GeBi2Te4 (space group R-3m), -1.5% [0001] uniaxial strain, lateral dimensions fixed
functional: GFN1-xTB (tight binding)
remark: without LO-TO splitting
highest optical phonon frequency at Γ: 178 cm^-1
expt.: unstrained GeBi2Te4 (R-3m): highest zone-centre phonon = 159.8 cm⁻¹ (single crystal, 4 K, Raman scattering)